DFT results

| formula | symmetry | case | functional | volume per atom [Å^3/atom] | experiment |
|---|---|---|---|---|---|
| MnGe | P213 | - | MACE-MPA-0 (machine-learned potential) | 13.4 | - |
| GaIn$_6$As$_7$ | No. 160 | +1% biaxial strain in the (0001) plane | PET-MAD-S 1.6 (machine-learned potential) | 28.0 | - |
| MgTiO3 | C2/c | - | optB88-vdW | 12.7 | MgTiO3 (R-3): volume 10.25 Å³/atom (diffraction) |
| Ir$_2$PtTiSi$_4$ | No. 6 | +1.5% uniaxial strain along [001] | PET-MAD-S 1.6 (machine-learned potential) | 15.0 | - |
| Ge3Sn3N8 | P-6 | -1.2% biaxial strain in the (0001) plane | PBE | 14.4 | - |
| NbTaO$_5$ | No. 8 | - | PBE | 14.2 | - |
| TiAs | P63/mmc | +2% biaxial strain in the (0001) plane | PBE | 17.8 | - |
| Mo$_2$WNbS$_8$ | No. 25 | -2% biaxial strain in the (010) plane | PBE+D3(BJ) | 17.0 | - |
| BN | P-6m2 | -0.8% biaxial strain in the (0001) plane | rev-vdW-DF2 | 8.7 | unstrained BN (F-43m): volume 5.91 Å³/atom (diffraction) |
| cubic SnTiO3 | Pm-3m | - | PBEsol | 11.9 | - |
| Ba2BiTaS6 | Fm-3m | - | MACE-MPA-0 (machine-learned potential) | 27.6 | - |
| CsScCl4 | P42/nmc | +2% biaxial strain in the (001) plane | PET-MAD-S 1.6 (machine-learned potential) | 39.8 | - |